Simulation summary

Formula	Symmetry	Method	Volume [Å³ per atom]	experiment
LaRh2Ga5	Immm	r²SCAN	18.2	-
Pt12PdHf3	P4/mmm, no. 123	r²SCAN	15.9	-
AuPdSb4	P2_1/c, no. 14	r²SCAN	24.2	-
MoPaPb2O6	C2/m, no. 12	r2SCAN+U	15.0	-
Rh2YCaAs2	P-3m1, no. 164	r²SCAN	20.4	-
Cs2HgTiS4	Fddd	r2SCAN+rVV10	31.8	-
Sn4BiSb5	I4/mmm	r2SCAN+rVV10	29.1	-
Zn2Y7Te2	Imm2, no. 44	r²SCAN	28.0	-
Rb2MnSc2S6	C2/m	r²SCAN	24.7	-
Sn6PdLa2	Amm2, no. 38	r²SCAN	27.5	-
ReZnSr2O6	P2_1/c, no. 14	r²SCAN	12.4	ReZnSr2O6 (I4/m): volume 12.46 Å³/atom (diffraction)
CoGe13Si17P	Pm, no. 6	r²SCAN	20.8	-
Ba3InPu2O9	P-3m1	r²SCAN	16.1	-
OsCr5	P4/mmm, no. 123	r²SCAN	12.9	-
Zn4Pt15Fe	P4/mmm, no. 123	r²SCAN	14.8	-
CePrSbO2	I4mm	r²SCAN	21.4	-
CsAmS2	R-3m	r2SCAN+rVV10	30.1	-
Pt2Pd6Ni	C2/m, no. 12	r²SCAN	14.7	-
Ag3SrBa	Cmcm, no. 63	r²SCAN	30.6	-
WPd2Pt3	Cmmm	r²SCAN	15.1	-
NpAg2Y2S6	C2/m, no. 12	r²SCAN	24.3	-
Zn2MgCl6	Ibam, no. 72	r2SCAN+rVV10	26.6	-
MoCrSe4	P-6m2, no. 187	r2SCAN+rVV10	20.4	-
Cs2At2Cl5	C2/m, no. 12	r2SCAN+rVV10	36.2	-
CuMnSbS4	Imma	r²SCAN	19.6	-
Al4CuPtCa2	Amm2, no. 38	r²SCAN	19.5	-
Ti2VGa2	P4/mbm	r²SCAN	15.9	-
C10H6Cl4CuI2N2	C2/m	r2SCAN+rVV10	15.6	-
Ga3AuAg4Sr2	P-4m2, no. 115	r²SCAN	22.2	-
Bi2NiCoZr4	Pm, no. 6	r²SCAN	20.9	-
Fe5Co3	Im-3m	r²SCAN	11.4	-
C20H40CuN6O6	P-1, no. 2	r2SCAN+rVV10	7.5	-